According to r²SCAN, barium strontium iridium oxide (Ba3SrIrO6) (#167) has a volume of 17 Å³/atom. In the lab, Cr2Mn3Si3O12 (Ia-3d) shows a volume of 10.22 Å³/atom (diffraction). According to r2SCAN+U, Cr2Mn3Si3O12 garnet has a volume of 10 Å³/atom. At the r²SCAN level, tricobalt nitride (#182) shows a percent change of axes for 1 percent of volume (a) of 0.36 and a percent change of axes for 1 percent of volume (c) of 0.28. At the r2SCAN+rVV10 and r2SCAN level, dilithium tartrate (#20) shows an elastic constant (C11) of 87.2 GPa, an elastic constant (C12) of 38.8 GPa, an elastic constant (C13) of 27.3 GPa, an elastic constant (C22) of 53.3 GPa, an elastic constant (C23) of 18.5 GPa and an elastic constant (C33) of 34.7 GPa. At the r2SCAN and r2SCAN+rVV10 level, Cd3Te2S (#156) shows a static permittivity of 11. According to r2SCAN with spin–orbit coupling, electrons in BaSn2 (P-3m1) (remark: The undoped crystal's own electrons and holes change the coefficient by 10 μV/K or more up to 10²⁰ per cm³ at 300 K, up to 10²⁰ at 600 K and up to 10²⁰ at 900 K, and the second set's often at heavier doping and lower temperature too. Those values, of which some even have their sign reversed, hang on the overlap, and on giving electrons and holes the same relaxation time. r2SCAN can close a real gap. HSE06 gives these bands no gap) has a Seebeck coefficient at 900 K (doping 1e+18 per cm³) of -11 μV/K, a Seebeck coefficient at 900 K (doping 1e+19 per cm³) of -19 μV/K, a Seebeck coefficient at 900 K (doping 1e+20 per cm³) of -90 μV/K and a Seebeck coefficient at 900 K (doping 1e+21 per cm³) of -111 μV/K. According to HSE06 with spin–orbit coupling, holes in MgS2 (Pa-3) has a Seebeck coefficient at 600 K (doping 1e+18 per cm³) of 722 μV/K, a Seebeck coefficient at 600 K (doping 1e+19 per cm³) of 524 μV/K, a Seebeck coefficient at 600 K (doping 1e+20 per cm³) of 326 μV/K and a Seebeck coefficient at 600 K (doping 1e+21 per cm³) of 137 μV/K. At the r²SCAN level, Sr2VO4Cl (Pbcm) shows a mean phonon frequency (Sr) of 131 cm-1, a mean phonon frequency (V) of 430 cm-1, a mean phonon frequency (O) of 423 cm-1 and a mean phonon frequency (Cl) of 139 cm-1. At the r²SCAN level, Y4Na5Si4O16F (#82) shows a strongest Raman line of 856 cm-1, a strongest Raman line percent of area of 25, a strongest Raman line efficiency of 28 ×10⁻⁹ per cm per sr, a total Raman efficiency of 110 ×10⁻⁹ per cm per sr and a mean electronic permittivity of 2.96. According to r²SCAN, beta-FeP4 (C2/c) (at 300 K) has a lattice thermal conductivity (a) of 58 W/(m K), a lattice thermal conductivity (b) of 48 W/(m K) and a lattice thermal conductivity (c) of 43 W/(m K). At the r2SCAN and r2SCAN+rVV10 level, ZnGeSe2 (#156) shows a largest Pockels coefficient of 16.9 pm/V, a largest n3r of 581 pm/V and a largest n3r over the permittivity along the field of 24.4 pm/V. According to r²SCAN, orthorhombic antiperovskite Ca3GeO (#62) has a strongest infrared line of 335 cm-1, a strongest infrared line's intensity of 716 km/mol, a total infrared intensity of 3643 km/mol and a highest polar longitudinal frequency of 429 cm-1.